We ran r²SCAN shifted to the HSE06 gap on monoclinic CsS2IO8 (C2/m) and found that its RI (long-wavelength limit) is 1.71, its optical dielectric constant is 2.93, its refractive index at a wavelength of 589 nm is 1.75, its double refraction at long wavelengths is 0.285, its birefringence Δn at 589 nm is 0.325 and its Abbe no. is 24.

We ran r²SCAN on orthorhombic KSrPO4 (potassium strontium phosphate) (Pnma) and found that its bulk modulus B is 70 GPa. As measured, it has a bulk modulus of 60 GPa (orthorhombic, high-pressure powder XRD).

When Ni2Pt2Cu3 (C2/m) is calculated with r²SCAN, the elastic tensor component C44 is 103 GPa, the elastic tensor component C55 is 60.0 GPa, the elastic tensor component C66 is 98.6 GPa, the elastic tensor component C15 is -28.0 GPa, the elastic tensor component C25 is -0.3 GPa and the elastic tensor component C35 is 24.5 GPa.

When FeNi2Ir (P4/mmm) is calculated with r²SCAN, the on-site magnetic moment m_Fe is 3.23 μ_B, the on-site magnetic moment m_Ni is 0.86 μ_B and the on-site magnetic moment m_Ir is 0.61 μ_B.

When orthorhombic YSc5Zn6 (Immm) is calculated with r²SCAN, the bare intraband plasma frequency ħω_p is 3.95 eV, the lowest of the three principal unscreened plasma energies is 3.45 eV, the lowest plasmon excitation energy is 13.26 eV, the solar absorptance of an opaque sample is 48 %, the visible light transmittance of a 10 nm film is 29 % and the width of the hyperbolic region is 0.00 eV.

When monoclinic Y3Ag4Ga2 (C2/m) is calculated with r²SCAN, the calculated VBM–CBM gap is 0.00 eV.

When tetragonal Sc2Rh5AlB2 (P4/mbm) is calculated with r²SCAN, the imaginary part of the interband dielectric function at 0.5 eV is 52, the imaginary part of the interband dielectric function at 0.75 eV is 29, the imaginary part of the interband dielectric function at 1 eV is 23, the imaginary part of the interband dielectric function at 1.25 eV is 23, the imaginary part of the interband dielectric function at 1.5 eV is 22 and the imaginary part of the interband dielectric function at 2 eV is 19.

We ran r²SCAN+U on cubic YZn3Mn4O12 (Im-3) and found that its imaginary part of the interband dielectric function at 0.5 eV is 4.0, its imaginary part of the interband dielectric function at 0.75 eV is 2.5, its imaginary part of the interband dielectric function at 1 eV is 1.4, its imaginary part of the interband dielectric function at 1.25 eV is 2.1, its imaginary part of the interband dielectric function at 1.5 eV is 2.8 and its imaginary part of the interband dielectric function at 2 eV is 4.7.